Simulation summary

## MgZn2SSe2 (Imm2)
MACE-MPA-0 (machine-learned potential) results
bulk modulus: 56 GPa

## Li2HgSnS2Se2 (Fmm2)
DFT-r2SCAN results
bulk modulus: 37 GPa

## Pd6AuAg (P4/mmm)
DFT-PBEsol results
bulk modulus: 189 GPa

## Hf4Ru3Co (Pmmm)
PET-OMat-S (machine-learned potential) results
bulk modulus: 184 GPa

## BeHg3STe3 (Amm2)
DFT-PBEsol results
bulk modulus: 49 GPa

## In5P2As2Sb (R3m)
PET-OMAD-S (machine-learned potential) results
bulk modulus: 54 GPa

## Sr2CuO2I (R-3m)
DFT-PBEsol results
bulk modulus: 50 GPa

## Hg2Zn6S7Se (P3m1)
MACE-MPA-0 (machine-learned potential) results
bulk modulus: 61 GPa

## InGa3AsSb3 (Amm2)
DFT-PBEsol results
bulk modulus: 52 GPa

## V2WRe2 (R-3m)
PET-OMat-S (machine-learned potential) results
bulk modulus: 277 GPa

## rocksalt CdO
optPBE-vdW results
bulk modulus: 126 GPa
experiment: bulk modulus = 147 GPa (powder, high-pressure X-ray diffraction)

## Li3YAs2 (P-3m1)
SevenNet-l3i5 (machine-learned potential) results
bulk modulus: 56 GPa

## Co4AgRu5 (P4/mmm)
DFT-PBEsol results
bulk modulus: 266 GPa

## TiCoNi2Ge2 (P4mm), on the lattice of TiPdNi2Ge2
DFT-PBEsol results
bulk modulus: 126 GPa

## zincblende CdSe (F-43m)
PET-MAD-S 1.6 (machine-learned potential) results
bulk modulus: 48 GPa
experiment: CdSe (P63mc): bulk modulus = 53 GPa

## HfTa3Cr4 (P4/mmm)
PET-OMat-S (machine-learned potential) results
bulk modulus: 179 GPa